We ran HSE06 on Ag2Te3 (Immm) and found that its calculated band gap is 0.00 eV.
We ran HSE12 on Cs2CaCd2S4 (010) (C2/m) (slab thickness = 4.2 Å) and found that its calculated band gap is 3.05 eV.
When Fe2Ir (C2/m) is calculated with PBEsol+DMFT, the calculated band gap is 0.00 eV.
Measurements on bulk ScNiSb (F-43m) find a band gap of 0.38 eV (Arrhenius fit of resistivity). When half-Heusler ScNiSb (110) (F-43m) (slab thickness = 6.4 Å) is calculated with LDA, the calculated band gap is 0.00 eV.